First-principles data

With r2SCAN meta-GGA, we obtain for a (100) slab of Pd4S (P-42_1c) (10.2 Å film) a WF of 4.8 eV.

Calculations on neutral Hg(Mg) (8-fold site) in Mg5Hg3 (P6_3/mcm) (32-atom cell) with PW91 yield a density of electronic states g(E) within roughly 0.4 eV on either side of the Fermi level of 0.303 states/eV per atom.

With DFT (PBEsol), we obtain for a (101) slab of ThCr2Si2-type LaNi2As2 (11.4 Å film) a WF of 4.6 eV.

Calculations on a neutral F interstitial in Ta2F (Fmmm) (36-atom cell) with DFT (PBEsol) yield a maximum host-atom displacement Δr_max of 0.389 Å.

Calculations on O(N) (next to 2 Ge and 1 Si) in Ge3Si3N8 (P-6) (1 in 16) with DFT (PBE) (remark: doubtful: it includes the strain energy of another functional's geometry) yield a substitution energy of -0.3 eV.

Calculations on a neutral N interstitial in GeSi5N8 (Pm) (42-atom cell, from the pure elements) with SevenNet-0 (machine-learned potential) yield a defect formation energy of 4.3 eV.

Calculations on a neutral Ge vacancy (site 2 of 5) in SnSi4Ge5 (Cm) (30-atom cell) with GFN1-xTB (tight binding) yield a density of electronic states g(E) within roughly 0.4 eV on either side of the Fermi level of 0.310 states/eV per atom.

With DFT (PBE), we obtain for SnSSe (P3m1) a computed maximum gap around the Fermi energy of 0.553 eV and a computed highest occupied to lowest unoccupied eigenvalue gap of 0.553 eV. As measured, SnSSe (alloy, P-3m1) has a band gap of 1.59 eV (nanostructure, diffuse reflectance).